Calculations on the MoNbTi(11-20) surface (P3m1) (film thickness 8.9 Å) with HSE06 yield a calculated bandgap energy of 0.00 eV. With SCAN, we obtain for the β-cristobalite-type GeO2(110) surface (I-42d) (film thickness 7.2 Å) a calculated bandgap energy of 2.84 eV. Measurements on bulk GeO2 (rutile, P42/mnm) find a band gap of 4.68 eV (10 K, optical absorption). Calculations on the PdRu5Zr6(001) surface (Immm) (film thickness 13.8 Å) with HSE06 yield a calculated bandgap energy of 0.00 eV. Calculations on a (110)-oriented film of Cu5Mg (~10 Å thick ({311} of the parent cubic lattice), outermost Cu replaced by Au) with r²SCAN yield a calculated bandgap energy of 0.00 eV. With HSE06, we obtain for the InN3ScY(001) surface (P4/nmm) (film thickness 13.9 Å) a calculated bandgap energy of 1.48 eV. With HSE06, we obtain for BLiS2 (I-42d) a calculated bandgap energy of 3.36 eV. With PBEsol, we obtain for the (010) surface of Pd3Au4Cu (C2/m) (10.0 Å film) a calculated bandgap energy of 0.00 eV. Calculations on Mg3Si2Y3Zn (P-62m) with r²SCAN yield a calculated bandgap energy of 0.00 eV.